First-principles data

crystal & space group & system & measured & method & remark & computed smallest direct gap [eV] \\
\hline
Sn3Ge4SeTe6 & Cm & -3% biaxial strain in the (001) plane & - & HSE06 & - & 0.618 \\
orthorhombic Mo$_2$SSe$_3$ & Pmn2$_1$ & - & - & HSE06 & - & 1.740 \\
WMoS2Se2 & P-6m2 & - & WMoS2Se2 (alloy, P63/mmc): optical gap 1.74 eV (nanostructure, UV-Vis absorbance) & optB86b-vdW & - & 0.645 \\
rock-salt MgSe & Fm$\bar{3}$m & - & MgSe (zinc blende, F-43m): band gap 4.05 eV (300 K) & HSE06@PBE & - & 3.545 \\
LuScO3 & R3m & +1.5% uniaxial strain along [0001] & - & PBEsol & - & 3.506 \\
trigonal InAlSb$_2$ & P3m1 & -1% uniaxial strain along [11-20] & - & HSE06 & - & 0.905 \\
trigonal GeSi$_3$C$_4$ & P3m1 & - & - & PBEsol+SOC & - & 3.170 \\
open-framework Si (Si24) & Cmcm & - & smallest direct gap 1.51 eV (single crystal, optical absorption) & PBE & - & 0.594 \\
rhombohedral WTe$_2$ & R3m & - & - & GW (G0W0 from PBE) & - & 1.367 \\
orthorhombic ZnSnCSe & I2$_1$2$_1$2$_1$ & - & - & PBE & doubtful: the gap is so narrow that the bands may be crossed or inverted & 0.098 \\
Hf5S2Se8 & P3m1 & - & - & HSE06@PBE & - & 2.121 \\
K4ZnAs2 & R-3m & - & - & PBEsol & - & 0.821 \\
In4BP5 & Cm & -2% biaxial strain in the (001) plane & - & r2SCAN & - & 0.829 \\
WO3 & P4/nmm & - & WO3 (P21/c): smallest direct gap 3.5 eV (direct optical gap, photoelectrochemical) & r2SCAN & - & 0.921 \\
trigonal Mo$_2$S$_3$Se & P3m1 & - & - & HSE06 & - & 1.847 \\
ZnSnCl$_6$ & - & 2D sheet, on the lattice of ZnGeCl6 & - & HSE06@PBE & - & 4.566 \\
monoclinic Cd$_7$SSe$_2$Te$_4$ & Cm & -0.8% biaxial strain in the (001) plane & - & PBE & - & 0.345 \\
rhombohedral ScBiAl$_2$O$_6$ & R3 & - & - & mBJ & - & 3.852 \\
cubic Mg$_2$ZrSnO$_6$ & Fm$\bar{3}$m & - & - & mBJ & - & 3.228 \\
trigonal S & P3$_2$21 & at 3 GPa & - & B3LYP & - & 3.066 \\
monoclinic ScInN$_2$ & C2/m & - & - & TPSS & - & 1.454 \\
In4PAs2Sb & Pmm2 & -2.4% biaxial strain in the (001) plane & - & mBJ & - & 0.355 \\
CuGaSSe & Cc & -2.4% biaxial strain in the (100) plane & unstrained CuGaSSe (I-42d): optical gap 1.92 eV (temperature not clearly stated, probably 77 K, absorption) & r2SCAN & - & 0.786 \\
cubic Sr$_2$SnHfO$_6$ & Fm$\bar{3}$m & - & - & HSE06@PBE & - & 5.484 \\